First-principles data

Q: What does r²SCAN give for Lu2Si2O7 (space group C2/m)?
A: The cell volume per atom is 12.5 Å³ per atom.
As measured, it has a volume of 12.51 Å³/atom (293 K, diffraction).

Task: estimate the r2SCAN+D3(BJ) result for C6H4N2Se (space group P21/c).
Answer: cell volume per atom 11.8 Å³ per atom
Experimentally, it has a volume of 12.63 Å³/atom (291 K, diffraction).

Task: estimate the GFN1-xTB (tight binding) result for Ge4Si5C3 (space group Pm).
Answer: cell volume per atom 17.3 Å³ per atom

Task: estimate the GGA-PBEsol result for trigonal Fe-Pt compound Fe2Pt (space group P-3m1) (at 20 GPa).
Answer: electronic density of states near the Fermi level (within about 0.2 eV) 1.171 states/eV per atom, spin polarisation in the vicinity of the Fermi level -69.72 % and largest on-site spin moment 2.738 μ_B

Task: estimate the Stillinger-Weber (force field) result for rhombohedral Hg4STe3 (space group R3m).
Answer: single-crystal elastic constant C44 14.26 GPa, ν_VRH 0.349, polycrystalline longitudinal elastic wave velocity vl 2.915 km/s, S-wave velocity of the polycrystalline material 1.402 km/s and θD from elastic constants 149.0 K

Task: estimate the HSE result for tetragonal Cd2TeSO8 (space group P-4m2) (at 0.5 GPa) (remark: doubtful: the cell may not be fully relaxed).
Answer: theoretical minimum direct energy gap 3.971 eV

Task: estimate the r2SCAN+SOC result for VP2O6F2 (space group P-3).
Answer: electronic density of states near the Fermi level (within about 0.4 eV) 0.224 states/eV per atom, largest on-site spin moment 1.065 μ_B and maximum absolute m_orb over all atomic sites 0.045 μ_B

Task: estimate the MS2 result for LiIrGe2O6 (space group R3) (remark: doubtful: it includes the strain energy of another functional's geometry).
Answer: formation energy -1.50 eV/atom